Calculated properties

Formula, Space group, System, Theory, Remark, net spin moment [Bohr magnetons per atom], observed
Fe5Pt4Pd, Pmmm, at 4 GPa, r²SCAN-L, -, 1.6, -
Br2Cl4HOs, C2/m, -2% equibiaxial strain in (100), r²SCAN+D3(BJ), -, 0.4, -
Fe2Mg4NiRhSb4, I222, -, r2SCAN, -, 0.4, -
CrRbSe4Sn, P1, -, r2SCAN, -, 0.4, -
MnCoZn2, I4/mmm, at 3 GPa, HSE06, -, 1.3, -
MnRh5, Cmmm, -, PBEsol, -, 0.3, -
Ca3Cl2Fe2O5, I4/mmm, -, mBEEF, -, 0.8, -
C5CrMo2Zr2, R3m, [0001] axis strained uniaxially by +2%, BEEF-vdW, -, 0.2, -
L12 Pt3V, -, -, WC, -, 0.3, "saturation moment per atom = 0.025 μB (4.2 K, high-field magnetization to 150 kOe)"
FeLaS3, Pnma, -, r2SCAN, -, 0.6, -
NbTaTe8VW, Cm, -, rVV10, -, 0.1, -
Al3Fe12Ga, Imm2, (010)-layered antiferromagnetic order, PBEsol, -, 0.0, -
C2Fe2Sm, I4/mmm, -, PBEsol, -, 1.1, -
CCrMnSc2Si2, Cm, Cm atomic arrangement with 33% mixed pairs, r2SCAN, doubtful, 0.2, -
Ag3IrPt4, P3m1, "biaxially strained by +1.5% in the (0001) plane, cell otherwise fixed", PBEsol, doubtful, 0.0, -
Pt5Pu, R3m, -, r2SCAN, -, 0.0, -
Au2V, Cmcm, "biaxially strained by +3.6% in the (010) plane, cell otherwise fixed", HSE06, -, 0.0, -
Ni5PdPt4, P4/mmm, -, PBEsol, -, 0.5, -
Mg2Sb3V, Cmc21, in the unit cell of Mg2PSb3, PBEsol, -, 0.2, -
Ge2Mn2U, I4/mmm, +2.4% equibiaxial strain in (001), HLE17, doubtful, 0.8, "unstrained Ge2Mn2U (I4/mmm): saturation moment per atom = 1.23 μB (single crystal, pulsed-field magnetisation along the easy c axis)"
Cl6FeMg, R-3, (10-11)-layered antiferromagnetic order, r2SCAN, -, 0.0, -
CaFeN2Sr, C2/m, "-2.25% uniaxial deformation along [100], cell otherwise fixed", MS2, -, 0.0, -
BiCo3O8, R-3m, pressure: 20 GPa, PBEsol, -, 0.2, -
AlB2-type B2Cr, -, -1.5% equibiaxial strain in (0001), PBEsol+SOC, -, 0.3, -
CoSiSm, P4/nmm, -, LDA, -, 2.0, -
MgMn2S2Se4Zn3, Cm, in the unit cell of MgZn3Cd2S2Se4, r2SCAN, -, 0.8, -
CoLaO3, P4/mbm, -, r2SCAN, doubtful, 0.0, "CoLaO3 (phase not stated): saturation moment per atom = 0.14 μB (film, 10 K, epitaxially strained on LSAT(111))"
Co2MnPb, Fm-3m, -, PBEsol, -, 1.3, -
MnO8V3, Cm, -, HSE06, -, 0.5, -
Fe7Pt3PdNi3, P4mm, on the lattice of Fe7Co3PdNi3, rev-vdW-DF2, -, 1.5, -
FePt5, C2/m, -, MS-PBEl, -, 0.8, -
beta-Cl3CrRb, -, -, rev-vdW-DF2, -, 0.8, -